| formula | symmetry | system | functional | formation energy [eV per atom] | measured |
|---|---|---|---|---|---|
| trigonal LiCo(CN$_{2}$)$_{2}$ | P-3m1 | spin-unpolarized | r²SCAN | -0.16 | - |
| orthorhombic CsCuTe$_{4}$ | P2$_{1}$2$_{1}$2$_{1}$ | - | r²SCAN+rVV10 | -0.38 | - |
| triclinic BGGS | P1 | - | HSEsol | -1.08 | - |
| C40 vanadium disilicide | P6$_{2}$22 | spin-unpolarized | r²SCAN | -0.46 | VSi2 (P6422): formation enthalpy -112.4 kJ/mol (powder, high-temperature calorimetry) |
| ScWB4 | Cmmm | no spin | r²SCAN | -0.66 | - |
| monoclinic Rb$_{2}$CoMnSe$_{4}$ | C2 | - | r²SCAN | -0.92 | - |
| orthorhombic BaNi$_{2}$GaGe | Pnma | - | r²SCAN+rVV10 | -0.45 | - |
| BiCd2VO6 | Cmc21 | - | r²SCAN+rVV10 | -1.85 | - |
| rhombohedral Sc$_{3}$Rh$_{5}$In$_{2}$ | R-3m | - | r²SCAN | -0.95 | - |
| monoclinic YMoBO$_{6}$ | P2$_{1}$ | - | r²SCAN+rVV10 | -2.83 | - |
| orthorhombic TlAgTe | Pnma | - | HSEsol | -0.25 | formation enthalpy -63.6 kJ/mol (298 K, EMF) |
| hexagonal KZnSb | P6$_{3}$/mmc | - | r²SCAN | -0.53 | - |
| rhombohedral LuYFe$_{3}$Co | R3m | - | r²SCAN | -0.10 | - |
| Ca2Si | Fm-3m | - | GGA-PBEsol | -0.46 | Ca2Si (Pnma): formation enthalpy -168 kJ/mol (powder, 298 K, Knudsen effusion mass spectrometry and microbalance) |
| monoclinic TlSbTeSe | Pm | - | r²SCAN+rVV10 | -0.30 | - |
| SmMnCoSiC | C2/m | - | r²SCAN | -0.50 | - |